Computed values

With r2SCAN, we obtain for rhombohedral RuNiAl4 (space group R-3m) (at the lattice parameters of RuNiSi4) a density of states within about 0.2 eV of the Fermi level of 0.476 states/eV per atom.
Calculations on monoclinic Mn4CrO8 (space group C2/m) with PBE+U yield a largest spin moment on one atom of 4.600 μB.
With PET-OMat-S (machine-learned potential), we obtain for tetragonal Nb2RuCu (space group P4mm) a volume of 15.7 Å³/atom.
Calculations on Cr3PtN (space group Pm-3m) (spins ferromagnetic) with PBEsol yield a net magnetic moment of 0.17 μB/atom.
With PBE, we obtain for orthorhombic La9Mn8Fe2As10 (space group Immm) a lattice constant a of 5.821 Å, a lattice constant b of 13.84 Å and a lattice constant c of 14.79 Å.
Calculations on monoclinic Cu2InAlO4 (space group C2/m) (-0.5% (001) biaxial strain) with SevenNet-0 (machine-learned potential) yield an energy relative to the unstrained cell of 0.501 meV/atom and a mean in-plane stress, positive in tension of -1.312 GPa.
Calculations on Pd4GeSi (space group P-6) (-1.5% biaxial strain in the (0001) plane) with PBEsol yield a volume of 14.3 Å³/atom.
With LDA, we obtain for tetragonal InPS4 (space group I-4) (+2% (001) biaxial strain) a computed band gap of 2.15 eV. Experimentally, unstrained InPS4 (I-4) has a band gap of 3.44 eV.